Calculated properties

| crystal | space group | case | experiment | theory | remark | result |
|---|---|---|---|---|---|---|
| CaC2-type barium peroxide | - | - | volume 16.33 Å³/atom (diffraction) | GGA-PBE | - | mean atomic volume 17.2 Å³/atom |
| tetragonal zinc fluoride | - | +1% (001) biaxial strain | unstrained ZnF2 (rutile, P42/mnm): a = 4.72, c = 3.14 Å; unstrained ZnF2 (tetragonal, P42/mnm): density 4.95 g/cm³ | GGA-PBEsol | - | lattice constant a 4.768 Å; lattice parameter c 3.109 Å; density ρ 4.856 g/cm³; average nearest-neighbor distance 2.041 Å; shortest center-to-vertex distance in the F coordination polyhedron 2.041 Å; distance from fluorine to the furthest atom in its first coordination sphere 2.049 Å |
| wurtzite ZnS | P63mc | +0.75% biaxial strain in the (0001) plane | unstrained ZnS (2H, P63mc): band gap 3.91 eV (2 K, gap at Gamma) | HSE06@PBE | - | theoretical Eg (direct) 3.471 eV |
| SnSiO4 | I4_1md | - | - | PET-OMAD-S (machine-learned potential) | - | isotropic shear modulus μ (Hill approximation) 97.14 GPa; Young's modulus (Voigt–Reuss–Hill average) 252.8 GPa; highest phonon frequency at q = 0 for the cell used in the calculation 852.2 1/cm; ν_VRH 0.301; polycrystalline P-wave velocity 7.657 km/s; polycrystalline shear wave velocity 4.084 km/s |
| TiMoN2 | P-6m2 | - | - | GGA-PBEsol | - | mean atomic volume 9.5 Å³/atom |
| Ti2InC | P6_3/mmc | +1% (0001) biaxial strain | - | GGA-PBEsol | - | electronic density of states near the Fermi level (within about 0.2 eV) 0.306 states/eV per atom; energy difference ΔE with respect to the unstrained lattice 3.126 meV per atom; mean in-plane stress σ∥ (positive = tensile) 3.364 GPa |
| NbMo2 | P-3m1 | - | - | LDA | - | mean atomic volume 15.7 Å³/atom |
| Cu | Fm-3m | -1.6% biaxial strain in the (001) plane | unstrained Cu (Fm-3m): volume 11.81 Å³/atom (diffraction) | r²SCAN | - | mean atomic volume 11.3 Å³/atom |
| B2 CoAl | Pm-3m | +2.25% uniaxial strain along [110], other dimensions held | - | r²SCAN | - | lowest zone-center optical phonon frequency (negative if imaginary) 318.5 1/cm |
| TiPdSi | F-43m | - | - | r²SCAN | - | mean atomic volume 16.7 Å³/atom |
| Li | Im-3m | at 3 GPa | Li (Im-3m) at ambient pressure: bulk modulus 11.5 GPa (compressibility) | GGA-PBE | - | K0 23 GPa |
| cubic perovskite CsHgF3 | Pm-3m | - | - | r²SCAN | - | CBM effective mass 0.35 m0 |
| hexagonal diamond tin | - | - | Sn (I41/amd): volume 27.06 Å³/atom (298 K, diffraction) | PET-OMAD-S (machine-learned potential) | - | mean atomic volume 34.8 Å³/atom |
| RhAl3 | Pm-3m | - | - | r²SCAN | - | lattice constant a 3.845 Å; density ρ 5.371 g/cm³; average nearest-neighbor distance 2.719 Å |
| TaGe | P63/mmc | - | - | WC | doubtful | mean Fermi velocity ⟨vF⟩ 3.696 10⁵ m/s |
| cubic perovskite CsCaBr3 | Pm-3m | - | - | GGA-PBE | - | mean atomic volume 38.5 Å³/atom |
| D022 NbPd3 | - | - | - | GGA-PBEsol | - | K0 229 GPa |
| magnesium diboride (MgB2) | P6/mmm | lattice fixed to that of LuB2 | - | LDA | - | electronic density of states near the Fermi level (within about 0.2 eV) 0.250 states/eV per atom; mean Fermi velocity ⟨vF⟩ 8.087 10⁵ m/s |
| B2 CuY | - | - | CuY (Pnma): Debye temperature 260 K (calorimetric, calorimetry 2-80 K) | PET-OMAD-S (machine-learned potential) | - | polycrystalline P-wave velocity 4.312 km/s; polycrystalline shear wave velocity 2.311 km/s; Debye characteristic temperature from elastic data 282.7 K |
| CuAu-ordered GaAlN2 | - | - | - | PET-OMat-S (machine-learned potential) | - | mean atomic volume 11.2 Å³/atom |
| face-centered cubic titanium | - | - | Ti (P63/mmc): electron–phonon coupling constant 0.38 (empirical, from tunnelling, Tc and specific heat) | r²SCAN | - | λe-ph 1.124; mean free path of electrons at room temperature 1.702 nm |
| ScAlN2 | P3m1 | -4.5% (0001) biaxial strain | - | GW (G0W0@PBEsol) | - | theoretical Eg (direct) 4.169 eV |
| strontium nitride chloride (Sr2NCl) | R-3m | - | - | GGA-PBEsol | - | c33 92.99 GPa; c44 30.11 GPa; ν_VRH 0.249; polycrystalline P-wave velocity 4.799 km/s; polycrystalline shear wave velocity 2.772 km/s; Debye characteristic temperature from elastic data 325.4 K |
| AgI | Fm-3m | - | AgI (phase not stated): formation enthalpy -63.42 kJ/mol (electrochemical cell) | PBE+D3(BJ) | - | ΔEf -0.45 eV atom⁻¹ |
| chalcopyrite CuTlTe2 | - | - | - | PET-OMAD-S (machine-learned potential) | - | K0 45 GPa |
| LiC | Immm | +1.6% biaxial (001) strain at constant perpendicular cell length | - | WC | - | theoretical Eg (direct) 3.259 eV |
| BeHgS2 | P-4m2 | - | - | LDA | without LO-TO splitting | highest Γ-point phonon frequency 543 1/cm |
| TaMo | Pm-3m | - | - | PET-OMAD-S (machine-learned potential) | - | mean atomic volume 16.3 Å³/atom |
| AlBNAs | R3m | ε_[0001] = -1%, uniaxial | - | PET-OMAD-S+D3(BJ) (machine-learned potential) | - | energy difference ΔE with respect to the unstrained lattice 1.147 meV per atom; σ (uniaxial, tension positive) -3.149 GPa |
| zirconium silicate (ZrSiO4) | I4_1/amd | P = 5 GPa | ZrSiO4 (zircon, tetragonal, I41/amd) at ambient pressure: highest zone-centre phonon 1008 cm⁻¹ (Raman spectroscopy) | GGA-PBEsol | without LO-TO splitting | highest Γ-point phonon frequency 1027 1/cm |
| gray antimony (Sb) | - | +2% biaxial (0001) strain at constant perpendicular cell length | - | r²SCAN | - | orientationally averaged unscreened plasma frequency 2.411 eV; unscreened plasma energy in the basal plane 2.749 eV; unscreened plasma frequency along c 1.522 eV; (ρλ)_avg over directions 85.50 10⁻¹⁶ Ω m²; ρλ figure of merit for basal-plane transport 67.40 10⁻¹⁶ Ω m²; ρλ product along [001] 184.7 10⁻¹⁶ Ω m² |
| WMoCuAl5 | P4/mmm | - | - | GGA-PBEsol | without LO-TO splitting | highest Γ-point phonon frequency 393 1/cm |